Computed values

NiB₄ (space group R3̄m) (+2% (0001) biaxial strain, out-of-plane dimension fixed) was studied in DFT-PBEsol (remark: without LO-TO splitting), where its top zone-centre optical mode equals 926 cm-1.

PbSnSSe (space group P2/m) (-1.5% uniaxial strain along [100], other dimensions held) was studied in GAM (remark: without LO-TO splitting), where its top zone-centre optical mode equals 186 cm-1.

AuCu₄In (space group F4̄3m) was studied in SevenNet-0 (machine-learned potential) (remark: without LO-TO splitting), where its top zone-centre optical mode equals 295 cm-1.

Within MACE-MPA-0+D3(BJ) (machine-learned potential), In₂S₃ (space group C2/m) (remark: without LO-TO splitting) is found to have a top zone-centre optical mode of 357 cm-1. When In2S3 (tetragonal defect spinel, I41/amd) is measured, the highest zone-centre phonon is 367 cm⁻¹ (Raman scattering).

Within PET-OMAD-S+D3(BJ) (machine-learned potential), paraguanajuatite (Bi₂Se₃) (remark: without LO-TO splitting) is found to have a top zone-centre optical mode of 184 cm-1. Measurements on Bi2Se3 (R-3m) find a highest zone-centre phonon of 173 cm⁻¹ (Raman).

Within PET-OMAD-S (machine-learned potential), Nb₂Pt (space group P4/nmm) (remark: without LO-TO splitting) is found to have a top zone-centre optical mode of 214 cm-1.

LaCd (space group Cmcm) was studied in SG4 (remark: without LO-TO splitting), where its top zone-centre optical mode equals 143 cm-1.

YInV₂O₈ (space group I4̄) was studied in SevenNet-0 (machine-learned potential) (remark: without LO-TO splitting), where its top zone-centre optical mode equals 774 cm-1.

LiIrO₂ (space group R3̄m) was studied in DFT-PBEsol (remark: without LO-TO splitting), where its top zone-centre optical mode equals 514 cm-1.

Within DFT-r2SCAN, AuGeTaO₅ (space group C2/c) (fixed AgGeTaO₅ cell) (remark: without LO-TO splitting) is found to have a top zone-centre optical mode of 931 cm-1.

HgSbP (space group Cm) (uniaxial [010] strain of +1.6%) was studied in rVV10 (remark: without LO-TO splitting), where its top zone-centre optical mode equals 321 cm-1.

Hg₃NBr₃ (space group Pm) (fixed Hg₃NI₃ cell) was studied in PET-OMat-S (machine-learned potential) (remark: without LO-TO splitting), where its top zone-centre optical mode equals 526 cm-1.

GeSi₂ (space group P3̄m1) (pressure: 1.5 GPa) was studied in DFT-PBEsol (remark: without LO-TO splitting), where its top zone-centre optical mode equals 497 cm-1.

Within DFT-HSE06, tetragonal Rh₂CoSb (remark: without LO-TO splitting) is found to have a top zone-centre optical mode of 226 cm-1.

SC16 GaAs (space group Pa-3) (+2.25% biaxial strain in the (111) plane) was studied in DFT-r2SCAN (remark: doubtful: differences from other cells or methods may come from unequal k-meshes, smearings or other settings; without LO-TO splitting), where its top zone-centre optical mode equals 252 cm-1. In the lab, unstrained GaAs (F-43m) shows a highest zone-centre phonon of 269.1 cm⁻¹ (polycrystal, 295 K, micro-Raman).

Al₂BiSbO₈ (space group Cmmm) was studied in MACE-MPA-0 (machine-learned potential) (remark: without LO-TO splitting), where its top zone-centre optical mode equals 711 cm-1.

Cu4SnGeS6 (space group Cm) (+2% biaxial strain in the (100) plane) was studied in PET-OMat-S (machine-learned potential) (remark: without LO-TO splitting), where its top zone-centre optical mode equals 336 cm-1.

Pt9Al2In (space group P-3m1) was studied in DFT-PBEsol (remark: without LO-TO splitting), where its top zone-centre optical mode equals 240 cm-1.

ScCuOTe (space group P4/nmm) was studied in DFT-PBEsol (remark: without LO-TO splitting), where its top zone-centre optical mode equals 518 cm-1.

Within DFT-PBEsol, monoclinic InTaO₄ (uniaxial [010] strain of +0.5%) (remark: without LO-TO splitting) is found to have a top zone-centre optical mode of 800 cm-1. Experiment gives unstrained InTaO4 (P2/c) a highest zone-centre phonon of 829 cm⁻¹ (powder, Raman scattering).

Within DFT-HSE06, Ag2CdZrS4 (space group I-42m) (remark: without LO-TO splitting) is found to have a top zone-centre optical mode of 366 cm-1.

KLiMgS₂ (space group I4̄m2) was studied in DFT-PBEsol (remark: without LO-TO splitting), where its top zone-centre optical mode equals 419 cm-1.

Within DFT-r2SCAN, epsilon-Ti2N (space group P42/mnm) (-0.75% uniaxial strain along [110]) (remark: without LO-TO splitting) is found to have a top zone-centre optical mode of 646 cm-1.

Ge₃Si₂C (space group P3m1) (biaxially strained by -1% in the (101̄0) plane) was studied in SevenNet-0 (machine-learned potential) (remark: without LO-TO splitting), where its top zone-centre optical mode equals 683 cm-1.